Simulation summary

At the GGA-PBEsol level, monoclinic PdPt$_{3}$O$_{3}$Te (space group Pm, no. 6) shows a ρ of 11.64 g/cm3, an avg. NN distance r$_{NN}$ of 2.114 Å, an a of 5.846 Å, a lattice constant b of 3.265 Å, a c-axis lattice parameter of 6.486 Å and an interaxial angle β in the conventional cell of 91.81 degrees.
As measured, ZrC (Fm-3m) has a zone-centre TO phonon of 13 THz (zone-centre optical mode, TO and LO not distinguished). At the PET-MAD-S 1.6 (machine-learned potential) level, rocksalt ZrC (space group Fm-3m, no. 225) (remark: without LO-TO splitting) shows a highest optical phonon frequency at Γ of 393 cm-1.
According to MS2, orthorhombic PtNi$_{3}$ (space group Pmmm, no. 47) has a D(E) averaged from about 0.2 eV below to about 0.2 eV above E$_{F}$ of 0.689 states/eV per atom, an average Fermi velocity of 4.195 10⁵ m/s, a near-E$_{F}$ spin polarization of -44.88 % and a largest on-site spin moment of 0.877 μB.
At the PET-MAD-S 1.6 (machine-learned potential) level, monoclinic ordered Si$_{0.375}$Ge$_{0.625}$ (space group Pm, no. 6) shows a cell volume per atom of 21.8 Å3/atom.
At the GGA-PBE level, Pb2SnTiO6 (space group Amm2) shows a lowest ω$_{opt}$(Γ) (< 0 if imaginary) of 47.55 cm-1, an orientationally averaged electronic relative permittivity ε$_{r}$,∞ of 5.670 and a directionally averaged long-wavelength refractive index of 2.381.
At the GGA-PBE level, monoclinic Li$_{2}$H$_{2}$SbCl (space group Pm, no. 6) shows an E$_{form}$ of -0.54 eV/atom.
According to optB86b-vdW, rhombohedral Pb$_{2}$CGe (space group R3m, no. 160) has a D(E) averaged from about 0.2 eV below to about 0.2 eV above E$_{F}$ of 0.284 states/eV per atom and an average Fermi velocity of 5.534 10⁵ m/s.
At the Stillinger-Weber (force field) level, monoclinic ordered Cd$_{0.75}$Zn$_{0.25}$S$_{0.25}$Se$_{0.75}$ (space group Pm, no. 6) (+0.8% biaxial strain in the (001) plane) shows an E(ε) − E(0) of 1.163 meV/atom and an average in-plane normal stress (+ tensile, − compressive) of 0.913 GPa.
According to PBEsol+D3(BJ), rhombohedral Cs$_{6}$OBr$_{4}$ (space group R-3c, no. 167) has a theoretical energy band gap of 2.02 eV.
At the MACE-MPA-0 (machine-learned potential) level, Ba2TaSnO6 (space group P4/mmm) shows a c$_{44}$ of 60.29 GPa, a Poisson's ratio (Voigt–Reuss–Hill average) of 0.227, an aggregate compressional wave velocity V$_{P}$ of 4.972 km/s, an isotropic aggregate V$_{S}$ of 2.953 km/s and a Debye temperature from elastic wave velocities of 391.9 K.
Experiment gives TiO2 (P42/mnm) a volume of 10.40 Å³/atom (diffraction). According to r²SCAN, hexagonal TiO$_{2}$ (space group P6$_{2}$22, no. 180) has a cell volume per atom of 19.8 Å3/atom.
According to GGA-PBE, Ga4Al3As7 (space group Cm) (Cm order with 48% unlike pairs) has a cell volume per atom of 23.8 Å3/atom.
At the r²SCAN level, orthorhombic CsCuCl$_{2}$ (space group Cmcm, no. 63) shows a conduction-band effective mass of 0.37 m₀.
According to LDA, trigonal ordered AgGaSe$_{1.5}$Te$_{0.5}$ (space group P3m1, no. 156) has a D(E) averaged from about 0.2 eV below to about 0.2 eV above E$_{F}$ of 0.749 states/eV per atom.
According to r²SCAN+D4, InGaP2 (space group Cm) has a direction-averaged hole mass m$_{h}$ (harmonic mean) of 0.229 m₀.
At the r²SCAN+rVV10 level, trigonal ordered Ga$_{0.5}$Al$_{0.5}$BN$_{2}$ (space group P3m1, no. 156) shows a D(E) averaged from about 0.4 eV below to about 0.4 eV above E$_{F}$ of 0.261 states/eV per atom.